DFT results

* monoclinic LiCrPb6S2 (lithium chromium lead sulfide) (No. 8): PBEsol volume per atom 24.2 Å³ per atom
* monoclinic NaLi3(SO4)2 (No. 5): HSE06 volume per atom 11.5 Å³ per atom
* CaLuY3Si3O13 (P63): r2SCAN volume per atom 12.2 Å³ per atom
* LiMgN (Pnma): r2SCANh volume per atom 10.2 Å³ per atom
* orthorhombic Cs2Au2ICl5 (No. 65): r2SCAN+rVV10 volume per atom 31.5 Å³ per atom
* FeSb2O6 (P42/mnm): PBE volume per atom 12.0 Å³ per atom
* tetragonal Sc2NiSi6 (scandium nickel silicide) (No. 139): r2SCAN volume per atom 15.7 Å³ per atom
* Li10Ti3Si2O15 (Cmc21): r2SCAN volume per atom 10.5 Å³ per atom
* tetragonal Fe2Pt intermetallic (No. 141): r2SCAN volume per atom 13.4 Å³ per atom
* tetragonal VGa3 intermetallic (No. 139): PBE volume per atom 14.9 Å³ per atom
* tetragonal Li2PtF6 (lithium hexafluoroplatinate(IV)) (No. 136): r2SCAN+rVV10 volume per atom 10.6 Å³ per atom [expt.: volume = 10.93 Å³/atom (150 K, diffraction)]
* orthorhombic Cs2PdBr3Cl (No. 38): r2SCAN+rVV10 volume per atom 39.3 Å³ per atom
* ilmenite-type ZnMnO3: PBE volume per atom 10.1 Å³ per atom
* hexagonal FeSb (iron monoantimonide) (No. 194): PBEsol volume per atom 16.8 Å³ per atom
* triclinic Li2CoTeO6 (No. 1): r2SCAN+U volume per atom 10.1 Å³ per atom
* orthorhombic GdPtGe2 (gadolinium platinum germanide) (No. 71): r2SCAN volume per atom 19.6 Å³ per atom